Computed values

At the r²SCAN+rVV10 level, a two-dimensional structure of SiH (#164) (1L nanosheet) shows a calculated band gap Eg of 2.4 eV. According to PBEsol, the (0001) surface of HfCu₂P₂ (#164) (thickness t = 12.2 Å) has a calculated band gap Eg of 0.0 eV. According to HSE06@PBE, Cd₄S₂TeSe (#121) has a calculated band gap Eg of 1.5 eV. According to HSE06@PBE, the (1 1 0) surface of antifluorite Na₂Se (thickness t = 19.4 Å) has a calculated band gap Eg of 2.8 eV. According to LDA, the (0 1 0) surface of Cu₂GeSe₃ (#9) (thickness t = 17.9 Å) (remark: doubtful: the gap is so narrow that the bands may be crossed or inverted) has a calculated band gap Eg of 0.1 eV. Experimentally, bulk Cu2GeSe3 (Cc) has a band gap of 0.81 eV (300 K, optical absorption edge). At the PBEsol level, Hf₂Y₂O₇ (#12) shows a calculated band gap Eg of 4.3 eV. According to LDA, the (1 1 0) surface of Ru₂VTa (#123) (thickness t = 4.1 Å) has a calculated band gap Eg of 0.0 eV. At the HSE06@PBE level, the (101̄0) surface of wurtzite ZnTe (thickness t = 7.4 Å) shows a calculated band gap Eg of 2.6 eV. In the lab, ZnTe (P63mc) shows a band gap of 2.3 eV (nanostructure, micro-photoluminescence of single nanowires at room temperature).